Computed values

At the LDA level, MnI2 (space group P-3m1) (remark: not the ground state) shows a largest spin moment on one atom of 4.380 μB. Experiment gives MnI2 (P-3m1) an ordered moment of 4.6 μB (trigonal, for Mn, 1.3 K). According to HSE06, trigonal Mg₃MnZn₂O₆ (space group P3m1) (P3m1 order with 12% unlike pairs) has a largest spin moment on one atom of 4.019 μB. According to HSE03, α-FeSO4 (space group Cmcm) (+1.2% uniaxial strain along [100]) has a largest spin moment on one atom of 3.721 μB. Measurements on unstrained FeSO4 (CrVO4 type, Cmcm) find an ordered moment of 4.1 μB (for Fe). According to PBEsol, rhombohedral NiO (space group R-3m) (+2% uniaxial strain along [11-20]) has a largest spin moment on one atom of 1.267 μB, an energy relative to the unstrained cell of 1.860 meV/atom and a uniaxial stress, positive in tension of 3.526 GPa. Experiment gives unstrained NiO (rhombohedral, R-3m) an ordered moment of 2 μB (for Ni, neutron diffraction). At the vdW-DF-cx level, tetragonal TlNaNiF₄ (space group I4mm) shows a largest spin moment on one atom of 1.672 μB. At the PBE level, tetragonal Fe₄Ta₄Si₇ (space group I4/mmm) shows a largest spin moment on one atom of 0.000 μB. According to r2SCAN, Ba2SrCr6O15 (space group C2) has a largest spin moment on one atom of 2.760 μB. At the r2SCAN level, orthorhombic AgFeGe₂O₆ (space group C222) shows a largest spin moment on one atom of 4.040 μB. At the PBE+U level, monoclinic AgCu₂CrO₄ (space group C2/c) shows a largest spin moment on one atom of 1.970 μB. At the r2SCAN level, cubic Cs₃HoBr₆ (space group Fm-3m) shows a largest spin moment on one atom of 3.860 μB. At the PBEsol level, LiCr3O8 (space group Pnnm) (spins ferromagnetic) shows a largest spin moment on one atom of 2.082 μB. According to r2SCAN, monoclinic NiNbO₂F₂ (space group C2/c) has a largest spin moment on one atom of 1.080 μB. At the PBEsol level, orthorhombic Sr₂Mn₂O₅ (space group Pbam) (+0.75% biaxial strain in the (010) plane) (remark: not the ground state) shows a largest spin moment on one atom of 3.443 μB, an energy relative to the unstrained cell of 0.907 meV/atom and a mean in-plane stress, positive in tension of 1.644 GPa. As measured, unstrained Sr2Mn2O5 (Pbam) has an ordered moment of 3.44 μB (for Mn, 20 K, neutron powder diffraction). According to PBE+U, Eu2PdGa10 (space group I4/mmm) has a largest spin moment on one atom of 6.730 μB. At the HSE03 level, monoclinic TiMo₂NbO₈ (space group C2/m) (remark: not the ground state) shows a largest spin moment on one atom of 1.122 μB. According to r2SCAN, tetragonal ordered EuCd₀.₅Zn₀.₅ (space group P4/mmm) (at 2 GPa) has a largest spin moment on one atom of 6.504 μB.